Compound & Space group & System & Theory & Remark & Result & experiment \\
\hline
ScGeV2N2 & P63/mmc & - & r²SCAN & - & largest site-resolved magnetic moment 1.29 μ_B; net magnetization 0.00 T; spin polarization ratio at the Fermi energy (absolute value) 0.00 %; ferromagnetic stabilization energy relative to the lowest competing magnetic order -64 meV per magnetic atom & - \\
Mg$_{19}$Sb$_{13}$ & P2/m, no. 10 & - & r2SCAN+rVV10 & - & rigidity modulus 9 GPa; E 23 GPa & - \\
K$_{2}$BiCu$_{4}$O$_{8}$ & P2/c, no. 13 & - & r²SCAN & the magnetic order is undecided & magnetization M 0.1 μB/atom & - \\
RuOF$_{2}$ & Cmmm, no. 65 & - & HSE & - & calculated band-gap energy 2.4 eV & - \\
LiNiGe & P63/mmc & - & r²SCAN & - & cell volume per atom 12 A^3/atom & - \\
spinel CuCr$_{2}$Se$_{4}$ & - & - & r²SCAN & - & formation energy per atom -0.7 eV atom⁻¹ & - \\
Sc6Sb2N5 & P63/mmc & - & r2SCAN+rVV10 & - & cell volume per atom 15 A^3/atom & - \\
CaPtSiO$_{5}$ & C2/c, no. 15 & neutral O-site vacancy & r²SCAN & - & change in total cell magnetization due to one vacancy 0.00 μ_B & - \\
Sc9Ti2Ta2C11 & P-1 & - & a learned potential, on a structure that the potential relaxed and DFT didn't & - & volume after relaxation with a machine-learning interatomic potential instead of DFT 13.15 A^3/atom; energy of formation ΔE$_{f}$ from a machine-learned interatomic potential at the geometry optimized with that potential rather than DFT -0.678 eV atom⁻¹; MLP-predicted formation energy with respect to competing phases for a structure relaxed by the MLP only, without DFT 70 meV per atom & - \\
Y$_{2}$Pd$_{2}$O$_{7}$ & Fd-3m, no. 227 & - & r2SCAN+rVV10 & - & formation energy per atom -2.2 eV atom⁻¹ & - \\
TiTa8N & P4/nmm & - & r²SCAN & - & rigidity modulus 72 GPa; E 195 GPa & - \\
Mg$_{4}$VS$_{5}$ & I4/m, no. 87 & - & r2SCAN+rVV10 & - & magnetization M 0.0 μB/atom & - \\
Fe$_{4}$CoGa$_{4}$ & I4/mmm, no. 139 & - & r²SCAN & - & area-averaged γ of the equilibrium crystal shape (ECS) 1.25 J/m2; flatness of the equilibrium crystal shape 1; elongation of the crystal's equilibrium form 1.14; equilibrium morphology sphericity 0.92; energy of formation for a particle 5 nanometres in size 0.089 eV atom⁻¹ & - \\
AgZn$_{2}$GaTe$_{4}$ & I-42m, no. 121 & - & r2SCAN+rVV10 & - & bulk elastic modulus 51 GPa & - \\
NaBC$_{7}$ & Pm, no. 6 & - & r²SCAN & - & area-averaged γ of the equilibrium crystal shape (ECS) 0.57 J/m2; Wulff area ratio A$_{hkl}$/A$_{total}$ for the dominant form 86 %; flatness of the equilibrium crystal shape 11.67; elongation of the crystal's equilibrium form 1.15; equilibrium morphology sphericity 0.39 & - \\
NiZrTe$_{2}$ & P3m1, no. 156 & - & r2SCAN+rVV10 & - & cell volume per atom 23 A^3/atom & - \\
MgAl$_{6}$O$_{10}$ & Cm, no. 8 & interstitial Na & r2SCAN, against HSE06's band edges & - & donor transition level below the conduction band minimum 1.66 eV; depth of the defect's deepest level from the nearer band edge 1.66 eV & - \\
YNiGa$_{2}$ & Cmcm, no. 63 & elements: metals & r²SCAN & - & energy cost of the most favourable interchange of two atoms of different species 1.19 eV & - \\
Ba3Sn2O7 & I4/mmm & - & HSE & - & calculated band-gap energy 3.6 eV & - \\
rock-salt erbium monoarsenide & - & - & r²SCAN & - & cell volume per atom 24 A^3/atom & volume = 23.54 Å³/atom (diffraction) \\
La$_{3}$O$_{2}$(O$_{2}$)$_{3}$ & Cm, no. 8 & - & r²SCAN & the magnetic order is undecided & largest site-resolved magnetic moment 0.32 μ_B; net magnetization 0.07 T; ferromagnetic stabilization energy relative to the lowest competing magnetic order 0.0 meV per magnetic atom & - \\
Mg$_{2}$Nb$_{2}$O$_{7}$ & C2/m, no. 12 & - & HSE & - & calculated smallest direct band-gap energy E$_{g}$,dir 5.28 eV; D$_{calc}$ 3.88 g/cc; decomposition energy ΔE$_{d}$ (compound minus competing phases) 37 meV per atom & - \\
CsZr$_{4}$N$_{5}$ & R-3m, no. 166 & (0001) facet & r2SCAN+rVV10 & - & surface energy 1.3 J/m2 & - \\
dizirconium trioxide & P-4m2, no. 115 & (101) facet & GGA-PBEsol & - & surface energy 1.7 J/m2 & - \\
BaLa$_{2}$Cu$_{2}$O$_{7}$ & I4/mmm, no. 139 & - & r²SCAN & - & rigidity modulus 79 GPa; E 203 GPa & - \\
Cd$_{3}$ZnO$_{4}$ & R-3m, no. 166 & - & HSE & - & calculated smallest direct band-gap energy E$_{g}$,dir 1.25 eV & Cd3ZnO4 (alloy, Fm-3m): optical gap = 2.8 eV \\
ZrGaAl2 & P4/mmm & (212) surface & GGA-PBEsol & - & vacuum work function 4.2 eV & - \\
Dy$_{2}$Pt$_{2}$O$_{7}$ & P2$_{1}$, no. 4 & - & r²SCAN & - & bulk elastic modulus 180 GPa & - \\
SrAg$_{2}$SiS$_{4}$ & I-42m, no. 121 & - & r2SCAN+rVV10 & - & D$_{calc}$ 4.43 g/cc; decomposition energy ΔE$_{d}$ (compound minus competing phases) -12 meV per atom; cohesive energy E$_{c}$ 4.20 eV atom⁻¹ & density = 4.379 g/cm³ (tetragonal, X-ray density) \\
YZr$_{2}$Nb$_{4}$Ge$_{2}$Si$_{2}$ & Immm, no. 71 & - & r²SCAN & - & calculated band-gap energy 0.0 eV & - \\
BaCu$_{3}$Ni$_{4}$(P$_{2}$O$_{7}$)$_{4}$ & P2, no. 3 & - & r2SCAN+U & - & formation energy per atom -2.1 eV atom⁻¹ & - \\
AgBi5Ta4O18 & Pmc21 & (100) surface, slab: large & the study of adsorption in HSE06 (starting from r2SCAN's structures) & - & E$_{ads}$ of CO (HSE06) -0.88 eV & - \\